Crystal; Space group; System; Functional; Result; lab value
LiO32Sr15 (11-1); Cm; -; r2SCAN; γ_surf 0.6 J/m2; -
AgZn2AlO4; I-42m; (101) surface; r2SCAN; γ_surf 0.9 J/m2; -
KS4SiY; P2_1; -; PBEsol ΔSCF, scaled to measurement; "lowest Ce³⁺ 4f–5d absorption energy 2.90 eV; Ce³⁺ 5d–4f emission energy 2.58 eV"; -
Ag3Ge5P6; I-43m; -; r2SCAN+rVV10; volume per atom 20 A^3/atom; volume = 19.64 Å³/atom (diffraction)
KTl3Cr2V2Cl10F2; P1; neutral V vacancy, V-rich; r2SCAN; formation enthalpy 1.1 eV; -
LaAg2Cd8In; I41/amd; (210) surface, slab: large; learned potential, on a structure that it relaxed and DFT didn't; hydrogen adsorption energy predicted by a machine-learning interatomic potential on a structure optimised by the potential rather than by DFT -0.03 eV; -
As4MgZn; F222; -; r2SCAN; "crystal density 4.75 g/cm3; energy relative to the most stable decomposition products 56 meV/atom; cohesive energy per atom 2.73 eV/atom"; -
Ba3Ca3Li8N12Si4; P2; -; HSE06; calculated smallest valence-to-conduction band separation at the same k-point 3.12 eV; -